Calculated properties

According to GGA-PBEsol, GeMg₂Se₄ [Fd-3m, no. 227] has a Voigt–Reuss–Hill shear modulus of 22.16 GPa, an isotropic Young's modulus in the Voigt–Reuss–Hill (VRH) scheme of 59.10 GPa, a C11 of 81.54 GPa, a C12 of 48.03 GPa, a C44 of 26.71 GPa and a Poisson's ratio (Hill) of 0.334.
According to optB88-vdW, CaZnSi [P63/mmc] has a mean atomic volume of 21.1 Å³ per atom.
Experimentally, Ca3GeO (Imma) has an optical gap of 0.8 eV (from a Tauc plot for a direct gap, at room temperature, by diffuse reflectance, on a pressed powder). According to HSE03, Ca3GeO [Imma] (+2.25% biaxial strain in the (001) plane) has a calculated minimum direct band gap of 0.456 eV.
According to HSE, AlIn₃N₃Sb [R3m, no. 160] has a formation energy per atom of -0.04 eV/atom.
According to GGA-PBEsol, In₄N₂PSb [Pm, no. 6] has a lowest ω_opt(Γ) (< 0 if imaginary) of 41.65 cm⁻¹.
At the r2SCAN+rVV10 level, Co₂MnPd [P4mm, no. 99] (under an applied pressure of 6 GPa) shows a calculated energy gap of 0.00 eV.
At the MACE-MPA-0 (machine-learned potential) level, AgOSeY [P4/nmm, no. 129] (remark: without LO-TO splitting) shows a highest Γ-point phonon frequency of 433 cm⁻¹.
At the GGA-PBEsol level, N₂ScY [C2/m, no. 12] shows a formation energy per atom of -1.89 eV/atom.